GaPO4 (I-4)
functional: r2SCAN0
volume per atom: 15.0 Å³ per atom
lab value: GaPO4 (P3121): volume = 12.74 Å³/atom (293 K, diffraction)

chrysoberyl-type BeCr$_{2}$O$_{4}$
functional: r2SCAN meta-GGA
volumetric mass density: 4.66 g/cc
E$_{compound}$ − E$_{competing}$ phases: -8 meV per atom
cohesive energy per atom: 5.76 eV per atom
lab value: density = 4420 kg/m³